{"formula": "Sr4CrFeO6", "sg": "C2/m", "case": "-0.8% uniaxial strain along [001]", "xc": "vdW-DF2", "remark": "doubtful", "V/N [Å³ per atom]": 16}
{"formula": "D03 Fe3Si", "xc": "HSEsol", "V/N [Å³ per atom]": 11, "experimental value": "volume 11.34 Å³/atom (diffraction)"}
{"formula": "VCu2Ge", "sg": "I4/mmm", "case": "under uniaxial strain of -1% in the [110] direction", "xc": "DFT (PBEsol)", "V/N [Å³ per atom]": 13}
{"formula": "CsPo", "sg": "F-43m", "xc": "r2SCAN meta-GGA", "V/N [Å³ per atom]": 88}
{"formula": "KNaAl2Ge2", "sg": "P4mm", "case": "under 8 GPa", "xc": "PET-OMAD-S (machine-learned potential)", "V/N [Å³ per atom]": 20}
{"formula": "Li3BiO4", "sg": "I-43m", "xc": "r2SCAN meta-GGA", "V/N [Å³ per atom]": 10}
{"formula": "ZrRuSi", "sg": "Pnma", "xc": "SevenNet-0 (machine-learned potential)", "V/N [Å³ per atom]": 16, "experimental value": "ZrRuSi (P-62m): volume 15.78 Å³/atom (diffraction)"}
{"formula": "K2MnSe2", "sg": "Ibam", "xc": "PET-OMat-S (machine-learned potential)", "remark": "not the ground state", "V/N [Å³ per atom]": 31, "experimental value": "volume 30.44 Å³/atom (diffraction)"}
{"formula": "CdO", "sg": "P4_2/mmc", "xc": "SevenNet-0 (machine-learned potential)", "V/N [Å³ per atom]": 17, "experimental value": "CdO (Fm-3m): volume 12.95 Å³/atom (diffraction)"}
{"formula": "HfNiGa", "sg": "P-62m", "case": "under uniaxial strain of +1% in the [0001] direction", "xc": "MACE-MPA-0 (machine-learned potential)", "V/N [Å³ per atom]": 15}
{"formula": "SrLa2TaO6", "sg": "R-3", "xc": "DFT (PBEsol)", "V/N [Å³ per atom]": 15}
{"formula": "Sn4Zn4SeSTe6", "sg": "P-1", "xc": "r2SCAN meta-GGA", "V/N [Å³ per atom]": 27}